Computed values

When monoclinic Hf$_{2}$CrMn$_{2}$Fe (C2/m, #12) is calculated with rVV10 (remark: doubtful), the magnetic moment per atom is 0.50 Bohr magnetons per atom. When tetragonal Sr$_{4}$CoCuAg$_{2}$N$_{2}$ (I4/mmm, #139) is calculated with r²SCAN, the magnetic moment per atom is 0.15 Bohr magnetons per atom. When cubic TaRuCoMg (F-43m, #216) (keeping the TaRuCoZn lattice) is calculated with HSE, the magnetic moment per atom is 0.02 Bohr magnetons per atom. We ran r²SCAN on rhombohedral ZnRhF$_{6}$ (R-3, #148) (+2.4% biaxial strain in (0001), no Poisson relaxation) and found that its magnetic moment per atom is 0.12 Bohr magnetons per atom. Measurements on LaMn2Ge2 (I4/mmm) find a net moment of 0.624 μB/atom (roughly, the net moment of a noncollinear order, at 10 K, by SQUID magnetometry, on a single crystal). When orthorhombic LaMn$_{2}$Ge$_{2}$ (Fmmm, #69) is calculated with DFT-LDA, the magnetic moment per atom is 0.93 Bohr magnetons per atom. We ran r²SCAN on monoclinic CeZrPd$_{2}$Sb$_{2}$ (C2/m, #12) (-1.5% uniaxial strain parallel to [11-20]) and found that its magnetic moment per atom is 0.00 Bohr magnetons per atom. When cubic VMnIn$_{2}$ (F-43m, #216) is calculated with r²SCAN, the magnetic moment per atom is 1.84 Bohr magnetons per atom. In the lab, BaFeO3 (cubic perovskite, Pm-3m) at ambient pressure shows a saturation moment per atom of 0.7 μB (powder, in a saturating field, magnetisation). When cubic BaFeO$_{3}$ (pressurized to 1.5 GPa) is calculated with r2SCAN+SOC, the magnetic moment per atom is 0.80 Bohr magnetons per atom. When orthorhombic La$_{2}$Mn$_{3}$CoGe$_{4}$ (C222, #21) is calculated with r²SCAN, the magnetic moment per atom is 1.33 Bohr magnetons per atom. We ran r2SCAN+rVV10 on BaCaV2Ni2Sb4 (C222) and found that its magnetic moment per atom is 0.32 Bohr magnetons per atom. When tetragonal ZrVBi (I4/mmm, #139) is calculated with AM05, the magnetic moment per atom is 0.17 Bohr magnetons per atom. When cubic NiAl$_{7}$ (Fm-3m, #225) (keeping the TiAl$_{7}$ lattice) is calculated with rSCAN, the magnetic moment per atom is 0.00 Bohr magnetons per atom. When rhombohedral LaCo$_{2}$Ga (R-3m, #166) is calculated with GGA-PBEsol, the magnetic moment per atom is 0.19 Bohr magnetons per atom. When rhombohedral CuCd$_{2}$Zn$_{3}$O$_{6}$ (R3, #146) is calculated with GGA-PBEsol, the magnetic moment per atom is 0.08 Bohr magnetons per atom. When Ni5Si (Cmmm) is calculated with BLYP, the magnetic moment per atom is 0.10 Bohr magnetons per atom. When cubic VNi (Pm-3m, #221) is calculated with PBEsol+SOC, the magnetic moment per atom is 0.58 Bohr magnetons per atom. When cubic ScPtCoIn (F-43m, #216) is calculated with WC, the magnetic moment per atom is 0.26 Bohr magnetons per atom. We ran r²SCAN on La2MnCo3Ge4 (C222) and found that its magnetic moment per atom is 0.70 Bohr magnetons per atom. We ran GGA-PBEsol on Mn3GaN (P-4m2) (at the lattice parameters of Mn3AgN) and found that its magnetic moment per atom is 0.00 Bohr magnetons per atom. We ran DFT-LDA on RbVCl3 (P63/mmc) (remark: not the ground state) and found that its magnetic moment per atom is 0.48 Bohr magnetons per atom. When tetragonal V$_{4}$CoAg (P4/mmm, #123) (keeping the Ti$_{4}$CoAg lattice) is calculated with r²SCAN, the magnetic moment per atom is 0.78 Bohr magnetons per atom. We ran HSE on AgCuFe2O4 (P-6m2) (remark: doubtful: the run may have ended in a false, metastable or unconverged electronic or spin state) and found that its magnetic moment per atom is 0.25 Bohr magnetons per atom. In experiments on BiFeO3 (perovskite), the saturation moment per atom is 0.01 μB (in a saturating field, 5 K, weak ferromagnetism of canted antiferromagnet, epitaxial film, SQUID magnetometry). When rhombohedral BiFeO$_{3}$ is calculated with mBJ, the magnetic moment per atom is 0.00 Bohr magnetons per atom. When RuPdNi2 (P4/mmm) (on the lattice of MnPdNi2) is calculated with r²SCAN, the magnetic moment per atom is 1.06 Bohr magnetons per atom. When RhPd3 (I4/mmm) is calculated with r²SCAN (remark: doubtful: two programs disagree under PBEsol), the magnetic moment per atom is 0.65 Bohr magnetons per atom. When Co3Si (Pm-3m) (+0.75% biaxial strain in the (111) plane) is calculated with TPSS, the magnetic moment per atom is 0.78 Bohr magnetons per atom. We ran HSE on monoclinic NiGa$_{2}$S$_{4}$ (C2/m, #12) (ε = -4.5% along [010], all other strain components zero) and found that its magnetic moment per atom is 0.00 Bohr magnetons per atom. We ran r2SCAN+SOC on tetragonal FeCoNi$_{2}$ (P4/mmm, #123) (+2% (001) biaxial strain) and found that its magnetic moment per atom is 1.50 Bohr magnetons per atom. When 1T-VSe2 (P-3m1) (-2% uniaxial strain along [0001]) is calculated with MGGAC, the magnetic moment per atom is 0.35 Bohr magnetons per atom. We ran r²SCAN on tetragonal GdSnN (P4/nmm, #129) and found that its magnetic moment per atom is 2.18 Bohr magnetons per atom. We ran r²SCAN on orthorhombic Mg$_{4}$Mn$_{3}$RuAl$_{4}$ (Immm, #71) and found that its magnetic moment per atom is 0.77 Bohr magnetons per atom. When FrOsF6 (R-3m) (-2% biaxial strain in the (10-10) plane) is calculated with GGA-PBEsol, the magnetic moment per atom is 0.38 Bohr magnetons per atom.